DFT results

crystal, space group, functional, result, expt.
Nd2PbS8Si2, Cc, r2SCAN, "density-of-states mass of the electrons 0.97 mₑ; density-of-states mass of the holes 4.42 mₑ; electrons' least distance to the next band, among the states near their edge 0.13 eV; electron mass in the lightest direction 0.50 mₑ; electron mass in the heaviest direction 2.53 mₑ; distance from the electrons' edge to the other spin's 0.00 eV", -
double perovskite AgBr6Cs2Sc, -, "r2SCAN, without spin-orbit coupling, at 300 K", density-of-states mass of the electrons 16.16 mₑ; density-of-states mass of the holes 6.91 mₑ, -
Ag2SiS3, P21/c, "a calculation of effective masses (r2SCAN on HSE06's structure, without spin-orbit coupling)", "density-of-states mass of the electrons 0.27 mₑ; density-of-states mass of the holes 3.83 mₑ; mean hole mass 2.11 mₑ; electrons' least distance to the next band, among the states near their edge 1.10 eV; electron mass in the lightest direction 0.26 mₑ; electron mass in the heaviest direction 0.31 mₑ", -
I6Li2Tc, R-3, r2SCAN+rVV10, "density-of-states mass of the electrons 5.02 mₑ; density-of-states mass of the holes 1.81 mₑ; electrons' least distance to the next band, among the states near their edge 0.01 eV; electron mass in the lightest direction 2.83 mₑ; electron mass in the heaviest direction 4.11 mₑ; distance from the electrons' edge to the other spin's 0.00 eV", -
Cd4S3Se, Pmn21, "r2SCAN+rVV10, without spin-orbit coupling, at 300 K", density-of-states mass of the electrons 0.14 mₑ; density-of-states mass of the holes 1.66 mₑ, -
GdBN2, R-3c, r2SCAN+rVV10, "density-of-states mass of the electrons 0.43 mₑ; density-of-states mass of the holes 2.50 mₑ; electrons' least distance to the next band, among the states near their edge 0.16 eV; electron mass in the lightest direction 0.53 mₑ; electron mass in the heaviest direction 0.72 mₑ; distance from the electrons' edge to the other spin's 0.16 eV", -
Ag2GaInO4, P-3m1, r2SCAN, "density-of-states mass of the electrons 0.33 mₑ; density-of-states mass of the holes 9.86 mₑ; electrons' least distance to the next band, among the states near their edge 1.53 eV; electron mass in the lightest direction 0.26 mₑ; electron mass in the heaviest direction 0.39 mₑ; distance from the electrons' edge to the other spin's 0.00 eV", -
PbMgCdO4, P4122, r2SCAN+rVV10, "density-of-states mass of the electrons 0.22 mₑ; density-of-states mass of the holes 3.99 mₑ; electrons' least distance to the next band, among the states near their edge 1.85 eV; electron mass in the lightest direction 0.23 mₑ; electron mass in the heaviest direction 0.24 mₑ; distance from the electrons' edge to the other spin's 0.00 eV", -
cadmium orthostannate (Cd2SnO4), Pbam, r2SCAN+rVV10, "density-of-states mass of the electrons 0.18 mₑ; density-of-states mass of the holes 7.17 mₑ; electrons' least distance to the next band, among the states near their edge 2.96 eV; electron mass in the lightest direction 0.18 mₑ; electron mass in the heaviest direction 0.20 mₑ; distance from the electrons' edge to the other spin's 0.00 eV", "Cd2SnO4 (phase not stated): electron mass 0.22 m_e (film, 2.8e+20 carriers per cm³, degenerate n-type, varies with carrier density)"
Ga4Sb2SeSn, I-42m, r2SCAN+rVV10, "density-of-states mass of the electrons 0.04 mₑ; density-of-states mass of the holes 0.47 mₑ; electrons' least distance to the next band, among the states near their edge 0.64 eV; electron mass in the lightest direction 0.04 mₑ; electron mass in the heaviest direction 0.05 mₑ; distance from the electrons' edge to the other spin's 0.00 eV", -
Ba3O5Ti, I4/mcm, r2SCAN, "density-of-states mass of the electrons 1.93 mₑ; density-of-states mass of the holes 8.32 mₑ; electrons' least distance to the next band, among the states near their edge 0.46 eV; electron mass in the lightest direction 1.15 mₑ; electron mass in the heaviest direction 1.82 mₑ; distance from the electrons' edge to the other spin's 0.00 eV", -
nadorite (ClO2PbSb), -, r2SCAN+rVV10, "density-of-states mass of the electrons 0.33 mₑ; density-of-states mass of the holes 3.36 mₑ; electrons' least distance to the next band, among the states near their edge 0.57 eV; electron mass in the lightest direction 0.29 mₑ; electron mass in the heaviest direction 0.40 mₑ; distance from the electrons' edge to the other spin's 0.00 eV", -
InO3Ta, C2/m, "a calculation of effective masses (r2SCAN on HSE06's structure, without spin-orbit coupling)", "density-of-states mass of the electrons 1.01 mₑ; density-of-states mass of the holes 4.41 mₑ; mean hole mass 2.20 mₑ; electrons' least distance to the next band, among the states near their edge 0.47 eV; electron mass in the lightest direction 0.51 mₑ; electron mass in the heaviest direction 0.82 mₑ", -
bismuth diselenide (BiSe2), C2/m, r2SCAN, "density-of-states mass of the electrons 0.92 mₑ; density-of-states mass of the holes 0.67 mₑ; mean hole mass in r2SCAN 0.29 mₑ; electrons' least distance to the next band, among the states near their edge 0.19 eV; electron mass in the lightest direction 0.22 mₑ; electron mass in the heaviest direction 0.68 mₑ", -
B2BaSe6, Cmce, r2SCAN, "density-of-states mass of the electrons 2.89 mₑ; density-of-states mass of the holes 0.78 mₑ; electrons' least distance to the next band, among the states near their edge 0.07 eV; electron mass in the lightest direction 1.06 mₑ; electron mass in the heaviest direction 3.57 mₑ; distance from the electrons' edge to the other spin's 0.00 eV", -
CuTbTe2, P3m1, r2SCAN, "density-of-states mass of the electrons 1.50 mₑ; density-of-states mass of the holes 0.97 mₑ; electrons' least distance to the next band, among the states near their edge 1.70 eV; electron mass in the lightest direction 0.42 mₑ; electron mass in the heaviest direction 1.02 mₑ; distance from the electrons' edge to the other spin's 0.00 eV", -
BaCu2O10PtSr2Y2, Cm, r2SCAN+rVV10, "density-of-states mass of the electrons 10.10 mₑ; density-of-states mass of the holes 4.34 mₑ; electrons' least distance to the next band, among the states near their edge 0.96 eV; electron mass in the lightest direction 4.83 mₑ; distance from the electrons' edge to the other spin's 0.09 eV; electrons' distance to the next band at their edge 1.43 eV", -
beta-tin(II) selenide, -, r2SCAN, "density-of-states mass of the electrons 0.58 mₑ; density-of-states mass of the holes 0.23 mₑ; mean hole mass in r2SCAN 0.12 mₑ; electrons' least distance to the next band, among the states near their edge 2.15 eV; electron mass in the lightest direction 0.07 mₑ; electron mass in the heaviest direction 2.10 mₑ", "SnSe (orthorhombic, distorted NaCl, Pnma): hole mass 0.15 m_e"
chalcopyrite BeSnAs2, I-42d, r2SCAN+rVV10, "density-of-states mass of the electrons 0.66 mₑ; density-of-states mass of the holes 0.75 mₑ; electrons' least distance to the next band, among the states near their edge 0.06 eV; electron mass in the lightest direction 0.23 mₑ; electron mass in the heaviest direction 1.45 mₑ; distance from the electrons' edge to the other spin's 0.00 eV", -
Ba2HgO2Cl2, C2/m, r2SCAN, "density-of-states mass of the electrons 0.67 mₑ; density-of-states mass of the holes 11.26 mₑ; electrons' least distance to the next band, among the states near their edge 1.12 eV; electron mass in the lightest direction 0.68 mₑ; electron mass in the heaviest direction 0.71 mₑ; distance from the electrons' edge to the other spin's 0.00 eV", -
cubic strontium titanium oxide, -, r2SCAN+rVV10, "density-of-states mass of the electrons 2.12 mₑ; density-of-states mass of the holes 5.02 mₑ; electrons' least distance to the next band, among the states near their edge 0.00 eV; electron mass in the lightest direction 0.72 mₑ; electron mass in the heaviest direction 0.74 mₑ; distance from the electrons' edge to the other spin's 0.00 eV", "electron mass 1.5 mₑ (a cyclotron mass, at a low temperature, by quantum oscillations, on electron-doped single crystals)"
Bi2In4Te9, P21/m, "a calculation of effective masses (r2SCAN on HSE06+D3's structure, without spin-orbit coupling)", "density-of-states mass of the electrons 0.72 mₑ; density-of-states mass of the holes 2.41 mₑ; mean hole mass 0.88 mₑ; electrons' least distance to the next band, among the states near their edge 0.00 eV; electron mass in the lightest direction 0.21 mₑ; electron mass in the heaviest direction in r2SCAN 0.84 mₑ", -
AlBaInSe4, P4/nbm, "r2SCAN+rVV10, without spin-orbit coupling, at 300 K", density-of-states mass of the electrons 0.32 mₑ; density-of-states mass of the holes 2.24 mₑ, -
AsBiCd2O6, Cmc21, r2SCAN+rVV10, "density-of-states mass of the electrons 0.79 mₑ; density-of-states mass of the holes 11.16 mₑ; electrons' least distance to the next band, among the states near their edge 1.51 eV; electron mass in the lightest direction 0.50 mₑ; electron mass in the heaviest direction 1.22 mₑ; distance from the electrons' edge to the other spin's 0.00 eV", -